DFT results

Task: estimate the r²SCAN+rVV10 result for Rb2H2TeSe (Pmc21).
Answer: magnetization M 0.00 μB/atom

Q: What does r²SCAN, for the best-conducting or the mean polarisation give for LiPd4Al3 (Im-3m) (remark: above a zero of ε1 at 2.91 eV that is too damped to count)?
A: The lowest plasmon energy for the electric field along the most conductive direction or averaged over directions is 17.31 eV.

Experimentally, Ag2CO3 (P21/m) has an optical gap of 2.36 eV (from a Tauc plot for an indirect gap, at an unstated temperature, by diffuse reflectance, on a powder).
Task: estimate the r²SCAN+D4 result for monoclinic silver carbonate.
Answer: calculated band gap Eg 0.84 eV

Task: estimate the r²SCAN+rVV10 result for Mg9Se8I2 (R-3m).
Answer: magnetization M 0.00 μB/atom

Q: What does r²SCAN, of the electrons alone give for lutetium oxyiodide (C2/m)?
A: The optical birefringence is 0.162 and the n is 2.019.

Task: estimate the r2SCAN result for AlZr4N5 (P3m1).
Answer: width of the transparency window above the lowest plasmon 0.00 eV, energy width of the hyperbolic regime 0.53 eV, C* 35, lightness L* 93, color coordinate a* -7 and CIELAB b* 34

Q: What does HSE06 give for Ca3CTe (Pm-3m)?
A: The magnetization M is 0.00 μB/atom.

Q: What does r2SCAN give for Sn2SbTe2 (I4/mmm)?
A: The spectrally averaged (700–1350 nm) volume-normalised absorption of a small nanosphere in water is 2.4 μm² per μm³ and the spectrally averaged (400–700 nm) volume-normalised absorption of a small nanosphere in water is 8.5 μm² per μm³.

Q: What does r²SCAN with independent particles and G0W0's gap, at long wavelengths give for Ba3(BO3)P (P63/mmc)?
A: The independent-particle birefringence Δn in the long-wavelength limit is 0.019 and the long-wavelength refractive index (IPA) is 2.11.

Q: What does r2SCAN give for Bi2TeS2 (R3m)?
A: The magnetization M is 0.00 μB/atom.

Q: What does HSE06 give for BiAuO2 (R-3m)?
A: The calculated band gap Eg is 1.57 eV.

Q: What does r²SCAN+rVV10 give for Cu3Te2Se (Cmcm)?
A: The lowest principal plasma energy is 1.23 eV, the planar-surface αs is 47 %, the plasmonic FOM (−Re ε/Im ε) at 633 nm is 1.29 and the spectral reflectance at 633 nm is 63 %.

Task: estimate the HSE06 result for BaAgCuGeSe4 (I-4).
Answer: calculated band gap Eg 1.23 eV

Task: estimate the r2SCAN result for Cs2AuF (Pmmm).
Answer: mean atomic volume 34.7 A^3/atom

Q: What does HSE06 give for scheelite-type LiTbMo2O8 (I-4) (remark: 4f levels left out)?
A: The calculated Eg^dir is 4.63 eV.

In the lab, CaCuO2 (P4/mmm) shows a band gap of 1.5 eV.
Q: What does HSE06 give for infinite-layer CaCuO2?
A: The electronic band gap at the HSE06 level is 2.38 eV.